Computed values

PET-OMat-S (machine-learned potential) predicts that InN (F-43m) (-3% biaxial strain in the (001) plane) has an energy relative to the unstrained cell of 13.84 meV/atom and a mean in-plane stress, positive in tension of -4.703 GPa.
rev-vdW-DF2 gives Li2C3 (C2/m, no. 12) a density of states within about 0.2 eV of the Fermi level of 0.146 states/eV per atom.
rigid-ion Morse (force field) predicts that cuprite (cuprous oxide) (remark: without LO-TO splitting) has a highest zone-center phonon frequency of 706 cm-1. When Cu2O (Pn-3m) is measured, the highest zone-centre phonon is 605 cm⁻¹ (cuprite, single crystal, infrared reflectance with Kramers-Kronig transformation).
PBE+D3(BJ) gives Sb2STe2 (R3m, no. 160) (under an applied pressure of 3 GPa) a lattice constant a of 4.080 Å, a lattice constant c of 27.93 Å, a density of 6.568 g/cm³, a mean distance to the nearest neighbour of 2.868 Å, a shortest distance from Sb to its first shell of neighbours of 2.710 Å and a longest distance from Sb to its first shell of neighbours of 3.152 Å.
DFT (PBEsol) predicts that Ag6AsPS6 (R3, no. 146) (under uniaxial strain of +2.4% in the [0001] direction) has a mean electron effective mass of 0.45 m_e.
WC predicts that KIn2Ga (F-43m, no. 216) has a lowest optical phonon at the zone centre (negative if imaginary) of 72.05 cm⁻¹.
DFT (PBEsol) predicts that ordered Mg0.5Zn0.5O (P-6m2, no. 187) has a formation energy of -2.10 eV/atom.
DFT-LDA gives ordered In0.5Ga0.5N (P3m1, no. 156) (under uniaxial strain of -4.5% in the [1-100] direction) (remark: without LO-TO splitting) a highest zone-center phonon frequency of 675 cm-1.
DFT (PBE) gives ordered W0.6Mo0.4 (C2/m, no. 12) ((010) in-plane biaxial strain of +2%) a lattice constant a of 13.37 Å, a lattice constant b of 4.413 Å, a lattice constant c of 2.807 Å, a density of 15.06 g/cm³, a mean distance to the nearest neighbour of 2.737 Å and a shortest distance from Mo to its first shell of neighbours of 2.737 Å.
MACE-MPA-0 (machine-learned potential) predicts that Ti3W3Al2C4 (P3m1, no. 156) has a volume of 12.3 Å³/atom.
DFT (PBEsol) predicts that AlZr2NbO8 (I-4) (-3% uniaxial strain along [001]) has an energy relative to the unstrained cell of 9.721 meV/atom and a uniaxial stress, positive in tension of -9.763 GPa.
rev-vdW-DF2 gives a 2D form of germanium selenide (GeSe) an electron affinity of 3.49 eV.
WC gives GaAlBSb3 (C2221, no. 20) (remark: doubtful: it includes the strain energy of another functional's geometry) a formation energy of 0.11 eV/atom.
PW91 predicts that ordered ZnS0.25Se0.5Te0.25 (P3m1, no. 156) ((0001) in-plane biaxial strain of +0.8%) has a calculated smallest direct gap of 0.390 eV.
PBE+D3(BJ) predicts that 1T-NiTe2 (P-3m1) has a density of states within about 0.2 eV of the Fermi level of 0.535 states/eV per atom, a mean Fermi velocity of 5.957 10⁵ m/s, a Drude plasma energy (mean over directions) of 5.479 eV, a Drude plasma energy (in the basal plane) of 5.574 eV, a Drude plasma energy (along c) of 5.284 eV and a resistivity times mean free path, ρλ (mean over directions) of 12.24 10⁻¹⁶ Ω m².
DFT (PBEsol) gives α-quartz silica (P3121, no. 152) a volume of 12.8 Å³/atom. In the lab, it shows a volume of 12.56 Å³/atom (diffraction).
DFT-LDA gives gallium antimonide-I ((110) in-plane biaxial strain of +0.8%) (remark: without LO-TO splitting) a highest zone-center phonon frequency of 223 cm-1. Measurements on GaSb (F-43m) find a highest zone-centre phonon of 226 cm⁻¹ (by Raman scattering, on a bulk sample).
DFT (PBE) gives TaW2 (P-3m1, no. 164) a density of states within about 0.2 eV of the Fermi level of 0.431 states/eV per atom and a mean Fermi velocity of 7.774 10⁵ m/s.
PBE+U predicts that NaYCrO4 (Pbcm, no. 57) has a lattice constant a of 12.00 Å, a lattice constant b of 5.454 Å and a lattice constant c of 5.281 Å.
rev-vdW-DF2 gives ordered Hf0.5Ti0.5N (P4/mmm, no. 123) an elastic constant C13 of 112.0 GPa, an elastic constant C33 of 605.7 GPa, an elastic constant C44 of 141.3 GPa, a Poisson's ratio (Hill average) of 0.235, a longitudinal speed of sound in a polycrystal of 7.165 km/s and a transverse speed of sound in a polycrystal of 4.217 km/s.
CHGNet 0.3.0 (machine-learned potential) predicts that SrCdO2 (P4/mmm, no. 123) has a bulk modulus of 91 GPa.
r2SCAN meta-GGA predicts that AgReO4 (I41/a) (+3.6% biaxial strain in the (100) plane) has a hole mass (harmonic mean over directions) of 2.427 m_e, an energy relative to the unstrained cell of 6.259 meV/atom and a mean in-plane stress, positive in tension of 2.039 GPa.
PBE+D3(BJ) predicts that PdNiTe4 (P2/m, no. 10) ((001) in-plane biaxial strain of +1.5%) has a density of states within about 0.2 eV of the Fermi level of 0.491 states/eV per atom, an energy relative to the unstrained cell of 3.374 meV/atom and a mean in-plane stress, positive in tension of 1.543 GPa.
DFT (PBE) gives ordered Ba0.5Ca0.5GeO3 (P4/mmm, no. 123) (with the lattice vectors of BaCaSn2O6) (remark: doubtful) a density of states within about 0.2 eV of the Fermi level of 0.146 states/eV per atom.
r2SCAN meta-GGA predicts that CuCo (P3m1) (on the lattice of RhCo) has a net magnetic moment of 0.92 μB/atom.
RPBE predicts that ordered CdSnS1.5Te0.5 (Pmmm, no. 47) (under an applied pressure of 4 GPa) has a calculated band gap of 0.00 eV.
PET-OMAD-S (machine-learned potential) gives ordered Sn0.2Si0.3Ge0.5 (R3m, no. 160) (remark: without LO-TO splitting) a highest zone-center phonon frequency of 378 cm-1.
DFT (PBE) predicts that Na2AuP (Cmcm, no. 63) has a volume of 22.1 Å³/atom.
B3LYP predicts that rutile-type calcium chloride (under an applied pressure of 3 GPa) has a calculated smallest direct gap of 7.232 eV. Experiment gives CaCl2 (Pnnm) at ambient pressure a band gap of 10.5 eV (single crystal, XPS and quantum yield).
MEAM (force field) gives MnFeNi2 (Pmmm, no. 47) ((001) in-plane biaxial strain of +1%) an energy relative to the unstrained cell of 2.143 meV/atom and a mean in-plane stress, positive in tension of 2.922 GPa.
HSE06 hybrid DFT predicts that zinc blende Si0.5Ge0.5 has a calculated band gap of 1.13 eV. Measurements on Si0.5Ge0.5 (alloy, amorphous) find an optical gap of 1.45 eV (film, hydrogenated a-Si,Ge:H, about 50 at.% Ge, glow discharge, Tauc plot).
DFT (PBEsol) gives SnSi5Ge6 (C2, no. 5) a volume of 22.3 Å³/atom.